Calculated properties

At the DFT-r2SCAN level, Sr$_{16}$InRh$_7$Ta$_8$O$_{48}$(100) [I4/m, no. 87] shows a γ$_{surf}$ of 2.20 J/m^2.

According to r2SCAN+rVV10, RuGe(100) [P2$_1$3, no. 198] (remark: about 0.4 eV more on a face of like energy) has a semi-local DFT electron affinity (EA) of 4.52 eV and a semi-local DFT ionization potential (IP) of 4.71 eV.

At the DFT-r2SCAN level, L10 CuAu [P4/mmm, no. 123] shows a ΔH$_f$ of -0.06 eV atom⁻¹. Measurements on it find a formation enthalpy of -18 kJ/mol (at 320 K, by liquid tin solution calorimetry).

At the HSE06 with spin-orbit coupling where it matters, averaged at 300 K, over all directions level, OsSbS [P2$_1$/c, no. 14] shows an average hole effective mass (HSE06) of 1.28 m₀.

According to DFT-r2SCAN, Ba$_2$Ge(001) [Pnma, no. 62] has an E$_{vac}$ − E$_{VBM}$ of 1.99 eV.

At the r2SCAN+rVV10 level, YFe$_2$SiC [Cmcm, no. 63] shows a ΔH$_f$ of -0.46 eV atom⁻¹.

At the DFT-r2SCAN level, the (30-32) surface of LuPdIn [P-62m] shows a vacuum work function of 3.83 eV.

According to DFT-HSE06, AlTaO$_4$ [P2/c, no. 13] has a calculated direct gap E$_g$^dir of 5.56 eV.

At the HISS level, YNbN$_2$ [P6$_3$/mmc, no. 194] shows a calculated HISS band gap of 0.55 eV and a calculated smallest vertical gap relative to the band gap E$_g$, both from HISS of 0.43 eV.

At the DFT-r2SCAN level, KSbClF$_3$ [Pbca, no. 61] shows a net magnetization of 0.00 Bohr magnetons per atom.

At the r2SCAN+U level, Bi$_3$FeO$_6$ [Cmc2$_1$, no. 36] shows a net magnetization of 0.00 Bohr magnetons per atom.

According to r2SCAN+rVV10, Al$_2$SnS$_4$ [Cccm, no. 66] has a ρ$_{calc}$ of 3.20 g cm⁻³, a signed distance to the hull of all other phases (positive above) of 35 meV atom⁻¹ and a cohesive energy of the solid of 4.34 eV atom⁻¹.

According to DFT-r2SCAN, Pd$_2$SnSb(20-21) [P-6m2, no. 187] has a γ$_{surf}$ of 0.93 J/m^2.

According to DFT-r2SCAN, Sn at infinite dilution in Ni$_7$PtSi$_8$ [P-1, no. 2] has a dissolution energy of tin of 0.83 eV, a ΔH$_{sol}$(Sn) at saturation of 0.96 eV and a lattice volume change per dissolved tin atom of 8.5 Å3.

According to DFT-r2SCAN, La$_2$Rh$_3$Al$_5$ [Ibam, no. 72] has a V/N of 19.1 Å³/atom.

At the r2SCAN+rVV10 level, Ba$_2$MgP$_2$ [Cmc2$_1$, no. 36] shows a ΔH$_f$ of -1.21 eV atom⁻¹.

According to DFT-r2SCAN, calcite-type ScBO3 [R-3c] has a r2SCAN electronic dielectric constant of 3.63.

According to the study of a defect in HSE06 (with r2SCAN's lattice and size correction), an O interstitial defect (O$_{i}$) in InAsS$_4$ [I-4, no. 82] has a HSE06 donor charge transition level below the conduction band minimum of 2.23 eV, a defect acceptor ionization energy E$_A$ − E$_V$ calculated with HSE06 of 2.71 eV and a HSE06 depth of the defect's deepest level from the nearer band edge of 0.88 eV.

At the DFT-r2SCAN level, Mn$_3$Pd$_5$ [Cmmm, no. 65] shows a V/N of 14.8 Å³/atom.

At the DFT-r2SCAN level, La$_2$Th$_2$Ir$_6$O$_{19}$ [C2, no. 5] shows a V/N of 12.4 Å³/atom.

At the DFT-r2SCAN level, Pd2InO4 [I41/a] shows a modulus of elasticity in shear of 69 GPa and an elastic modulus of 182 GPa.

According to DFT-r2SCAN, Li$_2$ZnSiO$_4$ [Pmn2$_1$, no. 31] has an electron effective mass of 0.47 m₀.

According to r2SCAN+rVV10, Rb4AuI3 [Cmmm] has a bulk elastic modulus of 13 GPa.

At the r2SCAN+rVV10 level, C$_8$F$_8$ [I4$_1$/a, no. 88] shows a calculated VBM–CBM gap of 4.66 eV. When C8F8 (fluorographene) is measured, the optical gap is 3.1 eV (fluorinated graphene paper, approximate, optical transmission).